Computed values

Formula; Symmetry; Method; Remark; Result; expt.
Ca(OH)F; P21/m; hybrid DFT (HSE06); -; calculated min. direct gap 6.63 eV; -
AcAs; Fm-3m; hybrid DFT (HSE06); -; calculated min. direct gap 0.70 eV; -
LiVO2; I41/amd; r2SCAN+U; -; calculated min. direct gap 1.44 eV; -
tetradymite (Bi2Te2S); -; hybrid DFT (HSE06); -; calculated min. direct gap 0.84 eV; band gap 0.22 eV (polycrystal, from the Seebeck coefficient against temperature)
In(SH)S; Pmn21; DFT-PBEsol; -; calculated min. direct gap 1.39 eV; -
Na3Cd2TaO6; C2/m; hybrid DFT (HSE06); -; "calculated min. direct gap 3.99 eV; calculated E_g^SOC 3.77 eV"; -
AgBiAs2S6; P312; hybrid DFT (HSE06); -; "calculated min. direct gap 2.42 eV; theoretical density 3.87 g/cm3; decomposition energy (negative if stable) 81 meV atom⁻¹"; -
Rb2ThF6; P-62m; hybrid DFT (HSE06); -; calculated min. direct gap 8.80 eV; -
CdZnSe2; R3m; hybrid DFT (HSE06); -; calculated min. direct gap 1.73 eV; CdZnSe2 (alloy, F-43m): band gap 2.1 eV (experimental value quoted from Adachi's 2009 compilation)
K2ZrAs2O6; R-3m; hybrid DFT (HSE06); -; "calculated min. direct gap 4.68 eV; theoretical density 3.95 g/cm3; decomposition energy (negative if stable) 42 meV atom⁻¹"; -
RbNbS2; R3m; hybrid DFT (HSE06); -; calculated min. direct gap 1.53 eV; -
SmSI; Pmmn; hybrid DFT (HSE06); 4f levels left out; calculated min. direct gap 3.54 eV; -
SrCuTeF; P21/m; hybrid DFT (HSE06); -; calculated min. direct gap 2.55 eV; -
Rb2LuInF6; R3; hybrid DFT (HSE06); -; calculated min. direct gap 5.27 eV; -
BaSrTh2O6; Pmc21; hybrid DFT (HSE06); -; calculated min. direct gap 5.54 eV; -
cubic CsSnBr3; Pm-3m; hybrid DFT (HSE06); -; calculated min. direct gap 0.68 eV; -
RbLiSn2O3; R-3c; hybrid DFT (HSE06); -; calculated min. direct gap 2.54 eV; -
Li2CN2; R-3m; DFT (r2SCAN); -; calculated min. direct gap 4.76 eV; -
Sr2Hf(CN2)4; Pmna; hybrid DFT (HSE06); -; calculated min. direct gap 4.07 eV; -
Na4BaBi2; R-3m; hybrid DFT (HSE06); -; calculated min. direct gap 0.61 eV; -
S3Br; P-1; hybrid DFT (HSE06); -; calculated min. direct gap 2.81 eV; -
Ta2O5; Cmmm; DFT (r2SCAN); -; calculated min. direct gap 3.33 eV; Ta2O5 (Amm2): band gap 4.0 eV (powder, diffuse reflectance)
RbAuCl3; C2/m; hybrid DFT (HSE06); -; calculated min. direct gap 1.22 eV; -
KMoSbO6; Ima2; hybrid DFT (HSE06); -; calculated min. direct gap 3.94 eV; -